Calculated properties

germanium selenide, 2D sheet, -3% biaxial strain in its plane / r²SCAN (remark: doubtful: the k-points may have missed a band edge, or a crossing of bands) / ionisation energy: 3.76 eV
ordered Cd<sub>0.5</sub>Hg<sub>0.5</sub>MnS<sub>2</sub> [P3m1, No. 156] / PBEsol (remark: not the ground state) / magnetic moment: 1.25 Bohr magnetons per atom
TiWO<sub>5</sub> [Pmc2<sub>1</sub>, No. 26], -2% biaxial strain in the (001) plane / PBE (remark: doubtful) / electron effective mass: 1.00 m_0
IrAl<sub>3</sub> [C2/m, No. 12] / PBEsol / ⟨d<sub>NN</sub>⟩ (Ir site, 12-fold coordination): 2.725 angstrom
niobium phosphide [I4<sub>1</sub>md, No. 109], -3% biaxial strain in the (001) plane, other dimensions held / PBE (remark: without LO-TO splitting) / highest optical phonon frequency at Γ: 407 cm⁻¹ [measured: unstrained NbP (I41md): highest zone-centre phonon = 391 cm⁻¹ (single crystal, Raman at room temperature)]
Ni2H [R-3m], +0.5% uniaxial strain along [0001] / LDA / mean density of states in a window of roughly ±0.2 eV centred on E<sub>F</sub>: 1.182 states/eV per atom / mean Fermi velocity ⟨v<sub>F</sub>⟩: 2.126 10⁵ m/s / spin polarization around the Fermi energy: -43.17 % / largest atomic spin magnetic moment: 0.185 μB
Ga<sub>4</sub>Al<sub>3</sub>Sb<sub>3</sub>As<sub>4</sub> [R3m, No. 160] / PET-MAD-S 1.6 (machine-learned potential) / Hill-averaged shear modulus G<sub>H</sub>: 34.25 GPa / Hill-averaged Young's modulus: 85.96 GPa / elastic constant C<sub>11</sub>: 108.4 GPa / elastic constant C<sub>12</sub>: 35.15 GPa / elastic constant C<sub>13</sub>: 29.35 GPa / elastic constant C<sub>33</sub>: 122.1 GPa
InSn [Cmme, No. 67] / PBEsol / mean density of states in a window of roughly ±0.2 eV centred on E<sub>F</sub>: 0.470 states/eV per atom / mean Fermi velocity ⟨v<sub>F</sub>⟩: 10.10 10⁵ m/s
CrFeCl4 [Cm], +1.2% biaxial strain in the (001) plane / rev-vdW-DF2 / magnetic moment: 1.31 Bohr magnetons per atom
corundum-type indium oxide, -1% biaxial strain in the (11-20) plane / PET-OMat-S+D3(BJ) (machine-learned potential) / energy relative to the unstrained structure: 1.885 meV/atom / average in-plane normal stress (+ tensile, − compressive): -2.408 GPa
Ca<sub>2</sub>In<sub>2</sub>O<sub>5</sub> [I4/mmm, No. 139] / r²SCAN / total-energy difference E − E_Ima2: 446.3 meV/atom
Sr<sub>3</sub>Pt<sub>2</sub>O<sub>7</sub> [C2/m, No. 12] / MACE-MPA-0 (machine-learned potential) / average volume per atom: 14.0 Å^3/atom
NbSe<sub>2</sub>Br<sub>2</sub> [C2/m, No. 12], +1.2% biaxial strain in the (001) plane / PBE+D3(BJ) / lattice parameter along the a axis: 6.682 angstrom / lattice parameter b: 11.82 angstrom / cell length c: 6.974 angstrom / crystal density: 5.334 g/cc / average nearest-neighbor distance: 2.551 angstrom / shortest Br–neighbor distance in the first coordination shell: 2.761 angstrom [measured: NbSe2Br2 (C2/m): a = 6.662, b = 11.677, c = 7.083 Å (293 K, X-ray diffraction, on the paper's own axes)]
paraelectric lead bismuth niobate, at 8 GPa / PBE+D3(BJ) / lattice parameter along the a axis: 3.892 angstrom / cell length c: 23.60 angstrom / crystal density: 8.871 g/cc / average nearest-neighbor distance: 2.089 angstrom / shortest Pb–neighbor distance in the first coordination shell: 2.751 angstrom / d<sub>max</sub> from Pb to its first coordination shell: 2.752 angstrom [measured: PbBi2Nb2O9 (I4/mmm) at ambient pressure: a = 3.887, c = 25.53 Å (diffraction)]
cubic CoSe2 [Pa-3] / PBEsol / average volume per atom: 15.7 Å^3/atom [measured: volume = 16.76 Å³/atom (diffraction)]
ordered Mg<sub>0.25</sub>Cd<sub>0.125</sub>Zn<sub>0.625</sub>O [Cm, No. 8], +1% biaxial strain in the (001) plane, other dimensions held / PBEsol / harmonic average of the effective mass of holes over crystal directions: 0.650 m_0 / energy relative to the unstrained structure: 1.942 meV/atom / average in-plane normal stress (+ tensile, − compressive): 2.734 GPa
AuCo<sub>2</sub>AlO<sub>4</sub> [C2/m, No. 12] / PBEsol / computed bandgap energy: 0.00 eV
Be<sub>2</sub>Hf<sub>2</sub>AlSb [P-6m2, No. 187], -1.6% biaxial strain in the (0001) plane / LDA / average volume per atom: 15.4 Å^3/atom
Hg2STe [P3m1] / revPBE+U / average volume per atom: 33.0 Å^3/atom
GaAl7P8 [Pm] / PBEsol / electron effective mass: 0.33 m_0
ordered W<sub>0.75</sub>Mo<sub>0.25</sub>O<sub>3</sub> [I4mm, No. 107], at 6 GPa / PBEsol (remark: doubtful) / harmonic average of the effective mass of holes over crystal directions: 1.626 m_0
InGaAlP<sub>3</sub> [Cm, No. 8], +1% uniaxial strain along [010] / PBEsol / d<sub>max</sub> from In to its first coordination shell: 2.546 angstrom / average transverse strain: -0.257 %
ordered Mg<sub>0.25</sub>Cd<sub>0.125</sub>Zn<sub>0.625</sub>Se [R3m, No. 160], -3% biaxial strain in the (0001) plane / PBE / harmonic average of the effective mass of holes over crystal directions: 0.425 m_0 / energy relative to the unstrained structure: 15.26 meV/atom / average in-plane normal stress (+ tensile, − compressive): -3.265 GPa
GeSiC [P3m1, No. 156] / PBEsol / lattice parameter along the a axis: 3.299 angstrom / cell length c: 8.713 angstrom / crystal density: 4.559 g/cc / average nearest-neighbor distance: 2.001 angstrom